C2H10N2O12S4Zn3 (C2/c): theory against experiment

Volume: calculated: r2SCAN+rVV10 10.46 Å³/atom | lab: 10.87 Å³/atom (296 K, diffraction)